Calculated properties

Within LAK, CeCo3B2 (P6/mmm, no. 191) is found to have a formation energy of -0.19 eV per atom.

Within r2SCAN+rVV10, LuNi (Pnma) is found to have a formation energy of -0.45 eV per atom. Experiment gives it a formation enthalpy of -95 kJ/mol (give or take 0.023, by high-temperature direct synthesis calorimetry).